First-principles data

## orthorhombic Pd6TiHf2Mg3 in Cmmm
r²SCAN-L results
formation energy from the elements: -0.6 eV per atom

## monoclinic Pd7V5 in C2/m
DFT (LDA) results
remark: doubtful: it includes the strain energy of another functional's geometry
formation energy from the elements: -0.2 eV per atom

## tetragonal ZnCaBa4 in P4/mmm
PET-OMat-S (machine-learned potential) results
formation energy from the elements: 0.0 eV per atom

## orthorhombic CuY2Mg2 in Ibam
SevenNet-0 (machine-learned potential) results
formation energy from the elements: -0.1 eV per atom

## monoclinic Ni3Co2 in C2/m
optB86b-vdW results
remark: doubtful: it includes the strain energy of another functional's geometry
formation energy from the elements: 0.0 eV per atom

## cubic AgAuYMg in F-43m
SevenNet-0 (machine-learned potential) results
formation energy from the elements: -0.6 eV per atom

## BaCdO2 in Pnma
SevenNet-l3i5 (machine-learned potential) results
formation energy from the elements: -1.8 eV per atom

## BiNO4 in Aem2, sheet, 1 layer
DFT (LDA) results
remark: doubtful: it includes the strain energy of another functional's geometry
formation energy from the elements: -0.9 eV per atom

## monoclinic TiHf5N5 in C2/m
hybrid DFT (HSE06) results
remark: doubtful: it includes the strain energy of another functional's geometry
formation energy from the elements: -1.6 eV per atom

## orthorhombic IrCoTa2Ge2 in Cmm2
optPBE-vdW results
remark: doubtful: it includes the strain energy of another functional's geometry
formation energy from the elements: -0.2 eV per atom

## tetragonal Pd3Te in I-4
rev-vdW-DF2 results
remark: doubtful: it includes the strain energy of another functional's geometry
formation energy from the elements: -0.2 eV per atom

## trigonal Co2Rh3Ru in P3m1
DFT (PBEsol) results
formation energy from the elements: 0.1 eV per atom

## Nb2Sn3 in Cmce
DFT (r2SCAN) results
formation energy from the elements: -0.1 eV per atom

## hexagonal Bi2FeZr3Hf3 in P-62m
hybrid DFT (HSE06) results
formation energy from the elements: -0.2 eV per atom

## monoclinic Sc3AsS in P2_1/m
hybrid DFT (HSE06) results
remark: doubtful: it includes the strain energy of another functional's geometry
formation energy from the elements: -1.5 eV per atom

## NiCu2Si in I-4m2
MACE-MPA-0 (machine-learned potential) results
formation energy from the elements: -0.2 eV per atom

## orthorhombic ordered AgGe0.5Si0.5Te2 in Fmm2
PET-MAD-S 1.6 (machine-learned potential) results
formation energy from the elements: 0.0 eV per atom

## tetragonal tin arsenide in I4mm
DFT (r2SCAN) results
formation energy from the elements: -0.1 eV per atom

## orthorhombic Co3MoW2 in Pmm2
SOGGA results
remark: doubtful: it includes the strain energy of another functional's geometry
formation energy from the elements: 0.1 eV per atom

## orthorhombic ordered Sr0.75Ca0.25S in Cmmm
GAM results
formation energy from the elements: -1.8 eV per atom

## trigonal CrMnTiO6 in P312
MS2 results
remark: not the ground state; doubtful: it includes the strain energy of another functional's geometry
formation energy from the elements: -2.4 eV per atom

## Mg2Y in I41/amd
r²SCAN+D3(BJ)-ATM+SOC results
remark: doubtful: it includes the strain energy of another functional's geometry
formation energy from the elements: -0.1 eV per atom
lab value: Mg2Y (P63/mmc): formation enthalpy -42.61 kJ/mol (calorimetry)

## orthorhombic IrRuMo4Ta2 in Pmmm
optB88-vdW results
remark: doubtful: it includes the strain energy of another functional's geometry
formation energy from the elements: -0.1 eV per atom

## orthorhombic Al2CuPd6 in Fmmm
PET-MAD-S 1.6 (machine-learned potential) results
formation energy from the elements: -0.6 eV per atom

## trigonal CoFe4Mn in P3m1
DFT (PBEsol) results
formation energy from the elements: 0.0 eV per atom

## monoclinic TiV2Ag2S6 in C2/m
DFT (r2SCAN) results
formation energy from the elements: -0.9 eV per atom

## Mn2ZnC in R3m
DFT (PBEsol) results
formation energy from the elements: -0.1 eV per atom

## tetragonal trititanium aluminide in I4/mmm
DFT (r2SCAN) results
formation energy from the elements: -0.3 eV per atom
lab value: Ti3Al (ε): formation enthalpy -110 kJ/mol, or -0.286 eV/atom

## NiSnSb in Pmn21
hybrid DFT (HSE06) results
remark: doubtful: it includes the strain energy of another functional's geometry
formation energy from the elements: -0.2 eV per atom

## monoclinic Sn3InLa3 in C2/m
vdW-DF-cx results
remark: doubtful: it includes the strain energy of another functional's geometry
formation energy from the elements: -0.7 eV per atom

## trigonal Al6RhRuNb4 in P-3m1
RPA@r²SCAN results
formation energy from the elements: -0.6 eV per atom

## Ga2TeSe4 in I4/m
DFT (PBEsol) results
formation energy from the elements: -0.4 eV per atom